First-principles data

(11-20)-oriented ordered BeTe0.25Se0.75 surface (space group R3m), against: water | HSE06, with the vacuum from r²SCAN+rVV10 | ionisation energy calculated with HSE06: 5.29 eV | electron affinity (EA) from the HSE06 hybrid functional: 2.72 eV
(1 1 0)-oriented cubic Pb2MgTeO6 surface | HSE06, with the vacuum from r²SCAN+rVV10 | ionisation energy calculated with HSE06: 6.99 eV | electron affinity (EA) from the HSE06 hybrid functional: 2.82 eV
(1 0 0)-oriented ordered GeSe0.5S0.5 surface (space group P21/m) | HSE06, with the vacuum from r²SCAN+rVV10 | ionisation energy calculated with HSE06: 5.05 eV | EA (HSE06, most stable surface): 3.55 eV [experiment: GeSe0.5S0.5 (alloy, Pnma): ionisation energy = 5.6 eV (XPS)]
CuThNSe (space group R-3m), (0001) surface | HSE06, with the vacuum from r²SCAN+rVV10 | ionisation energy calculated with HSE06: 5.39 eV | electron affinity (EA) from the HSE06 hybrid functional: 3.59 eV
ZrNCl (space group R-3m), (0001) surface | HSE06, with the vacuum from r²SCAN+rVV10 | ionisation energy calculated with HSE06: 7.26 eV | EA (HSE06, most stable surface): 4.52 eV
(1 1 0)-oriented N2 O1 Si2 surface (space group Cmc21) | HSE06, with the vacuum from r²SCAN | ionisation energy calculated with HSE06: 7.74 eV | electron affinity (EA) from the HSE06 hybrid functional: 1.16 eV
(0001)-oriented bütschliite K2Ca(CO3)2 surface | HSE06, with the vacuum from r²SCAN+rVV10 | ionisation energy calculated with HSE06: 5.10 eV | EA (HSE06, most stable surface): -1.31 eV
(01-12)-oriented ordered In0.5Al0.5F3 surface (space group R-3), against: InP | HSE06, with the vacuum from r²SCAN+rVV10 | ionisation energy calculated with HSE06: 12.41 eV | electron affinity (EA) from the HSE06 hybrid functional: 4.66 eV
(0 1 0)-oriented Br1 Nb1 O2 surface (space group Ama2) | HSE06, with the vacuum from r²SCAN+rVV10 | ionisation energy calculated with HSE06: 8.01 eV | EA (HSE06, most stable surface): 5.21 eV
(0001)-oriented I1 In1 O6 Sr1 surface (space group P312) | HSE06, with the vacuum from r²SCAN+rVV10 | ionisation energy calculated with HSE06: 6.07 eV | EA (HSE06, most stable surface): 1.72 eV
(1 0 0)-oriented defect chalcopyrite HgAl2Se4 surface | HSE06, with the vacuum from r²SCAN+rVV10 | ionisation energy calculated with HSE06: 7.11 eV | EA (HSE06, most stable surface): 4.71 eV
(11-20)-oriented CuPt-ordered GaAs0.5P0.5 surface (space group R3m) | HSE06, with the vacuum from r²SCAN+rVV10 | ionisation energy calculated with HSE06: 5.42 eV | electron affinity (EA) from the HSE06 hybrid functional: 3.67 eV
(11-20)-oriented Al1 Mg2 O6 Ta1 surface (space group R3), against: InP | HSE06, with the vacuum from r²SCAN | ionisation energy calculated with HSE06: 8.53 eV | electron affinity (EA) from the HSE06 hybrid functional: 2.30 eV
(1 0 0)-oriented Ga1 Hg1 In1 S4 surface (space group I-4) | HSE06, with the vacuum from r²SCAN | ionisation energy calculated with HSE06: 7.42 eV | electron affinity (EA) from the HSE06 hybrid functional: 5.05 eV
NaGe2AsCl14 (space group P-31c), (0001) surface | HSE06, with the vacuum from r²SCAN+rVV10 | ionisation energy calculated with HSE06: 8.61 eV | EA (HSE06, most stable surface): 5.72 eV
(1 1 0)-oriented In2 K4 O3 surface (space group C2/m) | HSE06, with the vacuum from r²SCAN+rVV10 | ionisation energy calculated with HSE06: 2.02 eV | electron affinity (EA) from the HSE06 hybrid functional: 0.82 eV